Computed values

r²SCAN0 run on Al2Ge2O7 (C2/c) finished: formation energy = -2.5 eV/atom
HSE06 run on CaSnF4 (P4/mmm) finished: calculated band gap = 4.5 eV
Meep, on r²SCAN with the gap of HSE06 run on Sr2Bi3Nb3O14 (P-1) finished: wire-grid extinction ratio at 365 nm = 0.1 dB, wire-grid transmittance at 365 nm = 96 %
r²SCAN+rVV10 run on C36 MgNi2 (P6_3/mmc) (remark: the magnetic order is undecided) finished: magnetic moment = 0.2 μB/atom
r²SCAN run on Sc4Co7Ge6 (Im-3m) finished: formation energy = -0.5 eV/atom
r²SCAN run on Y2MgSe4 (Fd-3m) finished: formation energy = -2.0 eV/atom
r²SCAN run on AlSiCN (Pmn2_1) finished: volume = 10 Å³/atom
Boltzmann equation in r²SCAN+U, with Fe's mass set to 300 run on MgFeCrO4 (Imma), temperature: 300, mass of: Fe, mass: 300.0 (remark: without scattering by spins) finished: lattice thermal conductivity along b at 300 K by the Boltzmann equation in r2SCAN+U, with one element's mass changed = 21.36 W/(m K), lattice thermal conductivity along c at 300 K by the Boltzmann equation in r2SCAN+U, with one element's mass changed = 19.14 W/(m K)
r²SCAN with independent particles and HSE06's gap, at 589 nm run on Bi2WO6 (Aea2) finished: birefringence at 589 nm, if that lies below the direct gap = 0.067, refractive index at 589 nm, if that lies below the direct gap = 2.38
r²SCAN run on Cs2PaF6 (Cmcm) finished: density = 5.62 g/cm³, energy above competing phases = -21 meV/atom, cohesive energy = 5.15 eV/atom
HSE06 run on theta-Al2O3 (C2/m) finished: calculated band gap = 6.6 eV [expt.: band gap 7.4 eV (θ)]
HSE06 run on rhombohedral LaAlO3 (R-3c) finished: calculated least direct gap = 5.34 eV [expt.: band gap 5.6 eV (single crystal, optical measurement)]
r²SCAN+D4 run on GeTe(130) slab (Cmcm) finished: surface energy = 0.2 J/m2
PBEsol run on Y4Pd3Ga16 (P4/mmm), wavelength: 633, thickness: 10 finished: yellowness b* = 0.0, chroma C* = 0.0, share of sunlight that a flat surface absorbs = 35 %, transmittance of daylight through a film 10 nm thick = 14 %, width of the hyperbolic range of photon energy = 0.00 eV, contrast of the reflectance between polarisations at 633 nm = 3 points
r²SCAN+rVV10 run on Ba2PdO3 (Immm) finished: magnetic moment = 0.0 μB/atom
r²SCANh run on Bi4Ge3O12 (I-43d) finished: volume = 15 Å³/atom [expt.: volume 15.34 Å³/atom (diffraction)]
r²SCAN run on ScPdZn(011) slab (Cmcm) finished: work function = 3.6 eV
r²SCAN run on Zr2Al3 (Fdd2) finished: magnetic moment = 0.0 μB/atom
r²SCAN+U run on BeCr2O4 (Pnma), (121) surface finished: ionization potential = 5.6 eV
LDA run on Cr2B3 (Cmcm) finished: magnetic moment = 0.0 μB/atom
Boltzmann equation in r²SCAN+rVV10 run on Ba3AlSb3 (Cmce) finished: share of the lattice thermal conductivity that is tunnelling between modes at 300 K by the Boltzmann equation in r2SCAN = 11.35 %, ratio of the best direction's lattice thermal conductivity to the worst's at 300 K by the Boltzmann equation in r2SCAN = 1.19, lattice thermal conductivity in its worst direction at 300 K by the Boltzmann equation in r2SCAN = 1.04 W/(m K), mean width of the phonons, as a share of their frequency, at 300 K by the Boltzmann equation in r2SCAN = 1.40 %, mean lattice thermal conductivity in r2SCAN with dispersion forces at 300 K = 1.18 W/(m K)
r²SCAN run on AlCr4S8 (F-43m) finished: magnetic moment = 0.8 μB/atom
Boltzmann equation in r²SCAN+rVV10 run on Mg5TeSe4 (I-4m2) finished: share of the lattice thermal conductivity that is tunnelling between modes at 300 K by the Boltzmann equation in r2SCAN = 0.84 %, ratio of the best direction's lattice thermal conductivity to the worst's at 300 K by the Boltzmann equation in r2SCAN = 1.81, lattice thermal conductivity in its worst direction at 300 K by the Boltzmann equation in r2SCAN = 7.44 W/(m K), mean width of the phonons, as a share of their frequency, in r2SCAN with dispersion forces at 300 K = 0.7 %, mean lattice thermal conductivity at 300 K by the Boltzmann equation in r2SCAN = 11.47 W/(m K)
r²SCAN run on double perovskite Sr2EuSbO6 finished: bulk modulus = 138 GPa